{"compound": "boron nitride", "space_group": "No. 187", "experimental value": "BN (F-43m): volume = 5.91 Å³/atom (diffraction)", "method": "DFT-LDA", "atomic volume [Å3/atom]": 8.5}
{"compound": "RuNiAl3", "space_group": "I4mm", "method": "DFT (PBE)", "atomic volume [Å3/atom]": 13.4}
{"compound": "corundum (aluminum(III) oxide)", "experimental value": "volume = 8.53 Å³/atom (diffraction)", "method": "DFT (PBE)", "atomic volume [Å3/atom]": 8.7}
{"compound": "HfSTe", "space_group": "P-1", "method": "r²SCAN+D3(BJ)", "atomic volume [Å3/atom]": 26.8}
{"compound": "YAl3O6", "space_group": "Cm", "method": "DFT (PBE)", "atomic volume [Å3/atom]": 11.3}
{"compound": "ordered In0.5Sc0.25Al0.25N", "space_group": "No. 10", "method": "DFT (PBE)", "atomic volume [Å3/atom]": 11.6}
{"compound": "zinc telluride", "space_group": "No. 216", "experimental value": "volume = 28.22 Å³/atom (diffraction)", "method": "DFT-LDA", "atomic volume [Å3/atom]": 26.9}
{"compound": "rock-salt PbSe", "space_group": "Fm-3m", "experimental value": "volume = 28.45 Å³/atom (120 K, diffraction)", "method": "DFT (PBE)", "atomic volume [Å3/atom]": 30.0}
{"compound": "galena (PbS)", "space_group": "Fm-3m", "experimental value": "volume = 26.15 Å³/atom (diffraction)", "method": "r2SCAN meta-GGA", "atomic volume [Å3/atom]": 26.7}
{"compound": "hexagonal cadmium(II) telluride", "experimental value": "CdTe (F-43m): volume = 34.01 Å³/atom (diffraction)", "method": "PET-OMat-S (machine-learned potential)", "atomic volume [Å3/atom]": 36.4}
{"compound": "4H-metallic silver", "experimental value": "volume = 18.04 Å³/atom (diffraction)", "method": "MACE-MPA-0 (machine-learned potential)", "atomic volume [Å3/atom]": 18.0}
{"compound": "L12 PtAu3", "space_group": "Pm-3m", "method": "r2SCAN meta-GGA", "atomic volume [Å3/atom]": 16.9}